Within RPBE, Fe₅Si₃ (space group P6₃/mcm, hexagonal) (+1% isotropic strain within the (0001) plane) is found to have a net moment of 1.05 μB per atom. When unstrained Fe5Si3 (D8_8 (Mn5Si3 type), P63/mcm) is measured, the saturation moment per atom is 0.606 μB (0 K).

Within MACE-MPA-0 (machine-learned potential), KScNb₂O₆ (space group I-42m, tetragonal) is found to have a lowest optical phonon at the zone centre (negative if imaginary) of -207.0 cm⁻¹.

FeCr₂S₂Se₂ (space group C2/m, monoclinic) (-1.6% isotropic strain within the (001) plane) was studied in vdW-DF-C09, where its net moment equals 0.30 μB per atom.

Within r2SCAN meta-GGA, barium dichloride (BaCl₂) (space group P-62m, hexagonal) is found to have a shear modulus (Hill average) of 15.85 GPa, a Young's modulus (Hill average) of 41.58 GPa, an elastic constant C11 of 58.87 GPa, an elastic constant C12 of 30.65 GPa and an elastic constant C13 of 25.08 GPa.

Within SevenNet-0 (machine-learned potential), wurtzite AlN (space group P63mc) (+1.2% uniaxial strain along [0001]) is found to have an energy relative to the unstrained cell of 1.318 meV/atom and a uniaxial stress, positive in tension of 3.366 GPa.

Within GGA-PBE, InGa2AlO6 (space group R3) (+3% biaxial strain in the (0001) plane, other dimensions held) is found to have a mean electron mass of 0.20 electron masses.

Within MACE-MPA-0 (machine-learned potential), Ba3TaTi2O9 (space group P4/mmm) (+2% uniaxial strain along [110], other dimensions held) is found to have an energy relative to the unstrained cell of 4.825 meV/atom and a uniaxial stress, positive in tension of 5.562 GPa.

15R-zinc monosulfide was studied in MACE-MPA-0 (machine-learned potential), where its volume equals 20.2 Å³ per atom. Experiment gives it a volume of 19.85 Å³/atom (15-layer polytype, diffraction).

BiSbS₃ (space group R3m, rhombohedral) was studied in r2SCAN+D3(BJ) (remark: doubtful: it includes the strain energy of another functional's geometry), where its energy of formation equals -0.39 eV per atom.

MgCdZn₂O₄ (space group Pm, monoclinic) was studied in GGA-PBE, where its volume equals 13.5 Å³ per atom.

Fe₃Sn (space group P6₃/mmc, hexagonal) ((0001)-layered antiferromagnetic order) was studied in WC, where its density of states within about 0.2 eV of the Fermi level equals 1.010 states/eV per atom and its largest spin moment on one atom equals 1.913 μB. Measurements on Fe3Sn (D0_19, P63/mmc) find an ordered moment of 2.27 μB (for Fe, 77 K).

CdB₂I₈ (space group P-3m1, trigonal) was studied in DFT-LDA, where its mean electron mass equals 0.74 electron masses.

DyFe₃B (space group Imma, orthorhombic) was studied in GGA-PBE, where its energy of formation equals -0.15 eV per atom.

MgZnSiO4 (space group C2/m) (-2% uniaxial strain along [010]) was studied in GLLB-SC (remark: doubtful), where its hole mass (harmonic mean over directions) equals 1.738 m_e.

Within r2SCAN+rVV10, Mg₂CdZnS₄ (space group P4/mmm, tetragonal) is found to have an energy of formation of -1.23 eV per atom.

LiH (space group Fm-3m) (-1.6% uniaxial strain along [111]) was studied in GGA-PBEsol (remark: without LO-TO splitting), where its top optical phonon equals 644 cm⁻¹. In experiments on unstrained LiH (Fm-3m), the highest zone-centre phonon is 592 cm⁻¹ (zone-centre TO phonon).